In4CuAg3Te8 (P-4, tetragonal) by PBE0-1/3 => computed largest eigenvalue gap in the neighborhood of the Fermi level 2.053 eV, computed gap between the highest occupied and lowest unoccupied levels 2.053 eV
Ga2S2Te (I41md, tetragonal), Co substituting for Ga (Co_Ga), 1-in-16 replacement by hybrid DFT (HSE06) => computed largest eigenvalue gap in the neighborhood of the Fermi level 1.986 eV, computed gap between the highest occupied and lowest unoccupied levels 0.572 eV, total magnetic moment per cell 2 μ_B, maximum site-projected spin moment 2.523 μ_B
ZnSr2O3 (Immm, orthorhombic), neutral Zn vacancy (V_Zn), supercell of 30 atoms by DFT-PBEsol => computed largest eigenvalue gap in the neighborhood of the Fermi level 1.438 eV, computed gap between the highest occupied and lowest unoccupied levels 0.000 eV
Sn2AgYSe4 (P2/m, monoclinic), neutral Y vacancy (V_Y), supercell of 32 atoms by hybrid DFT (HSE06) => computed largest eigenvalue gap in the neighborhood of the Fermi level 0.941 eV, computed gap between the highest occupied and lowest unoccupied levels 0.000 eV
Al3B5P5As3 (P3m1, trigonal) by hybrid DFT (HSE06) => computed largest eigenvalue gap in the neighborhood of the Fermi level 0.309 eV, computed gap between the highest occupied and lowest unoccupied levels 0.309 eV
CaSnO3 (R-3), Pt substituting for Ca, 1 in 6 by HISS => computed largest eigenvalue gap in the neighborhood of the Fermi level 3.501 eV, computed gap between the highest occupied and lowest unoccupied levels 3.501 eV, total magnetic moment per cell 2 μ_B, maximum site-projected spin moment 1.448 μ_B; vs experimental value: undoped CaSnO3 (R-3): band gap 4.4 eV (powder, optical absorption)
In8Te3Se3S2 (Pm, monoclinic), Ga substituting for In (Ga_In) (site 7 of 8), 1-in-16 replacement by r2SCAN+D3(BJ) => computed largest eigenvalue gap in the neighborhood of the Fermi level 0.762 eV, computed gap between the highest occupied and lowest unoccupied levels 0.762 eV
NbRb3Se3Te (R3m, rhombohedral), neutral Nb self-interstitial (Nb_i), supercell of 32 atoms by DD-RSH-CAM (remark: doubtful) => computed largest eigenvalue gap in the neighborhood of the Fermi level 1.920 eV
3C-SiC (F-43m, cubic) by hybrid DFT (HSE06) => computed largest eigenvalue gap in the neighborhood of the Fermi level 2.223 eV, computed gap between the highest occupied and lowest unoccupied levels 2.223 eV; vs experimental value: band gap 2.3 eV (β, sphalerite, 298 K)
ZrCuCsSe3 (Cmcm, orthorhombic), S substituting for Se (S_Se) (6-fold site), 1-in-18 replacement by hybrid DFT (HSE06) => computed largest eigenvalue gap in the neighborhood of the Fermi level 1.078 eV, computed gap between the highest occupied and lowest unoccupied levels 1.078 eV
Ba6S5Te (C2/m, monoclinic), Bi substituting for Te (Bi_Te), 1-in-4 replacement by r2SCAN+D3(BJ)-ATM => computed largest eigenvalue gap in the neighborhood of the Fermi level 1.022 eV, computed gap between the highest occupied and lowest unoccupied levels 0.485 eV
β-RbCO2, F substituting for O (F_O) (site 1 of 2), 1-in-16 replacement by HSE12s => computed largest eigenvalue gap in the neighborhood of the Fermi level 2.776 eV, computed gap between the highest occupied and lowest unoccupied levels 2.159 eV, total magnetic moment per cell 1 μ_B, maximum site-projected spin moment 0.243 μ_B